spodumene (LiAlSi₂O₆) by r2SCAN+rVV10 => elastic constant C33 292 GPa, elastic constant C44 104 GPa, elastic constant C66 86.9 GPa
chalcopyrite AgGaSe₂ by DFT-HSE06 => volume 25.2 Å³/atom [measured: volume 24.42 Å³/atom (diffraction)]
orthorhombic BaZn₂As₂ by revTPSS => volume 22.7 Å³/atom [measured: volume 23.19 Å³/atom (diffraction)]
Ba₆BiB₃S₁₂ in P2₁/c, monoclinic by LAK => lattice constant a 13.139 Å, lattice constant b 21.412 Å, lattice constant c 8.625 Å, cell angle β 102.07 degrees